Simulation summary

MgRh5 (P-62m) by AM05 => volume 14 Å³ per atom
orthorhombic Al$_{3}$Bi$_{2}$GaSb$_{2}$ (Fmm2), -2% uniaxial deformation along [010] by PBEsol => volume 30 Å³ per atom
trigonal AlB$_{7}$P$_{8}$ (P3m1) by PET-OMat-S (machine-learned potential) => volume 13 Å³ per atom
tetragonal FePdSc$_{2}$ (P4/mmm) by PBEsol => volume 16 Å³ per atom
Cd2GeSiBi4 (I-4) by r2SCAN => volume 34 Å³ per atom
plattnerite (O$_{2}$Pb) by PET-OMAD-S (machine-learned potential) => volume 14 Å³ per atom [experiment: volume = 13.88 Å³/atom (diffraction)]
cubic HfPtZn$_{2}$ (Fm$\bar{3}$m) by LAK => volume 16 Å³ per atom
La2ScAg (P4mm) by PET-OMat-S (machine-learned potential) => volume 28 Å³ per atom
Al4As3Sb (Pmm2), -0.5% biaxial strain in the (001) plane by PBEsol => volume 24 Å³ per atom
tetragonal Ga$_{2}$InP$_{3}$ (I$\bar{4}$m2), +2.4% isotropic strain within the (001) plane by GFN1-xTB (tight binding) => volume 24 Å³ per atom
cubic perovskite CsF$_{3}$Hg (Pm$\bar{3}$m), -1.2% isotropic strain within the (111) plane by PBEsol+D3(BJ) => volume 18 Å³ per atom [experiment: unstrained CsF3Hg (Pm-3m): volume = 19.09 Å³/atom (diffraction)]
MgZn2Se3 (Cm) by r²SCAN+D3(BJ) => volume 24 Å³ per atom
Cd4Zn3S6Se (R3m) by r2SCAN => volume 23 Å³ per atom
tetragonal AgIn$_{2}$ (P4/nmm) by PBEsol => volume 22 Å³ per atom [experiment: AgIn2 (I4/mcm): volume = 22.17 Å³/atom (diffraction)]
monoclinic ILaN$_{2}$Th (P2$_{1}$/m), P = 1 GPa by MACE-MPA-0 (machine-learned potential) => volume 26 Å³ per atom
tetragonal Ga$_{3}$P$_{2}$Sb (P$\bar{4}$m2) by r2SCAN => volume 23 Å³ per atom